* TaMoC2 (space group R-3m), under 9 GPa: DFT (PBE) atomic volume 10.5 Å3/atom
* cinnabar-type HgSe, +2.25% biaxial strain parallel to (0001): PET-MAD-S 1.6+D3(BJ) (machine-learned potential) (remark: without LO-TO splitting) ω_max(Γ) 228 cm^-1 [measured: unstrained HgSe (F-43m): highest zone-centre phonon = 133 cm⁻¹ (90 K, Raman scattering)]